DFT results

formula	symmetry	theory	remark	result	lab value
trigonal Cl7IV3	P3m1, No. 156	DFT-r2SCAN	-	θ_CW 77 K	-
orthorhombic EuPdZn	Pnma, No. 62	r²SCAN+U	-	θ_CW 18 K	-
monoclinic B5Eu2Os3	C2, No. 5	r²SCAN+U	-	θ_CW 43 K	-
tetragonal GeHfMn	I4/mmm, No. 139	DFT-r2SCAN	With all its spins parallel, the crystal lies 49 meV per spin above this order in r2SCAN, which is far more than in the model. So its spins don't follow the model, and none of these values can be relied on	θ_CW 2670 K	-
NiIr3	Pmmm	DFT-r2SCAN	-	θ_CW 41 K	-
orthorhombic CoMgP	Pnma, No. 62	DFT-r2SCAN	-	θ_CW 78 K; spin-wave velocity v_sw (maximum) 30 km s⁻¹	-
tetragonal Eu2I3SbSr	P4/mmm, No. 123	r²SCAN+U	-	θ_CW -27 K	-
orthorhombic CoFe2Sc6	Immm, No. 71	DFT-r2SCAN	-	θ_CW 739 K	-
monoclinic Cr3FeZr2	C2/m, No. 12	DFT-r2SCAN	-	θ_CW -988 K	-
hexagonal Ge3Sc2Y3	P63/mcm, No. 193	DFT-r2SCAN	-	θ_CW 59 K	-
rhombohedral Fe2LaO6Sr	R32, No. 155	DFT-r2SCAN	-	θ_CW 252 K	-
orthorhombic AlCaSr	Pnma, No. 62	DFT-r2SCAN	-	θ_CW 33 K	-
Eu2B5O9Cl	Pnn2	r²SCAN+U	-	θ_CW 2.5 K	-
tetragonal AuPdPtV	P4mm, No. 99	DFT-r2SCAN	-	θ_CW -240 K	-
tetragonal Ge2Mn	I4/mcm, No. 140	DFT-r2SCAN	With all its spins parallel, the crystal lies 18 meV per spin above this order in r2SCAN, which is far more than in the model. So its spins don't follow the model, and none of these values can be relied on	θ_CW 267 K	-
Ti2PtIn	P4/mmm	DFT-r2SCAN	-	θ_CW 258 K	-
tetragonal CInTiZr2	P4/mmm, No. 123	DFT-r2SCAN	-	θ_CW 107 K	-
Mn3Si	I4/mmm	DFT-r2SCAN	-	θ_CW -221 K	-
Ti2CuAl	P4/mmm	DFT-r2SCAN	With all its spins parallel, the crystal lies 3.8 meV per spin above this order in r2SCAN, which is far more than in the model. So its spins don't follow the model, and none of these values can be relied on	θ_CW 133 K	-
tetragonal Ga2Ir2MnNiTi2	P-4m2, No. 115	DFT-r2SCAN	-	θ_CW -27 K	-
double perovskite Ba2O6RuY	-	DFT-r2SCAN	-	θ_CW -268 K	Curie-Weiss temperature = -571 K
hexagonal FeNb6P2	P-62m, No. 189	DFT-r2SCAN	-	θ_CW -111 K	-
tetragonal CoO2Rb	I-42d, No. 122	DFT-r2SCAN	-	θ_CW -1000 K	-
cubic Cu3O12Pd4Sr	Im-3, No. 204	DFT-r2SCAN	-	θ_CW -133 K	-